Simulation summary

GGA-PBEsol run on monoclinic CdZn₃S₃Se in #8 finished: cell volume per atom = 21.3 Å³/atom
GGA-PBEsol run on tetragonal IrRh₄Al₅ in #123 finished: cell volume per atom = 13.2 Å³/atom
GGA-PBEsol run on orthorhombic In₂AsSb in #26 finished: cell volume per atom = 31.3 Å³/atom
r²SCAN run on monoclinic Sc₄P₂SeS in #15 finished: cell volume per atom = 18.9 Å³/atom
r²SCAN run on monoclinic Ni₃Pd₅Se₈ in #12 finished: cell volume per atom = 17.5 Å³/atom
MACE-MPA-0 (machine-learned potential) run on tetragonal CoNi₂Zn in #139 finished: cell volume per atom = 11.6 Å³/atom
HSE run on Sr6SeTe5 in C2/m finished: cell volume per atom = 36.4 Å³/atom
r²SCAN run on hexagonal HfTiN₂ in #194 finished: cell volume per atom = 10.7 Å³/atom
TM run on tetragonal NbMo₃Al₄ in #107 finished: cell volume per atom = 15.6 Å³/atom
GAM run on tetragonal CdSnF₆ in #123 finished: cell volume per atom = 20.2 Å³/atom [experiment: CdSnF6 (R-3): volume = 15.06 Å³/atom (diffraction)]
r²SCAN run on MnCr2TaO8 in Cmmm (remark: not the ground state) finished: cell volume per atom = 10.1 Å³/atom
HSE run on rhombohedral HfZn₃Al₃ in #166 finished: cell volume per atom = 18.3 Å³/atom
GGA-PBEsol run on tetragonal Ba₂SrGaO in #123 finished: cell volume per atom = 29.1 Å³/atom
AM05 run on orthorhombic KLi₂As in #59 finished: cell volume per atom = 23.4 Å³/atom
r²SCAN run on monoclinic TiGeN₂O in #9 finished: cell volume per atom = 15.4 Å³/atom
rVV10 run on monoclinic W₄MoS₆Te₄ in #8 finished: cell volume per atom = 22.0 Å³/atom